When B1 CdS ((110) in-plane biaxial strain of -1%) is calculated with PBEsol (remark: doubtful: the gap is so narrow that the bands may be crossed or inverted), the theoretical E_g (direct) is 1.759 eV. Experimentally, unstrained CdS (P63mc) has a band gap of 2.58 eV (at 1.3 K).
We ran LDA on orthorhombic RbAuS (No. 63) (at the lattice parameters of KAuS) and found that its theoretical E_g (direct) is 2.051 eV.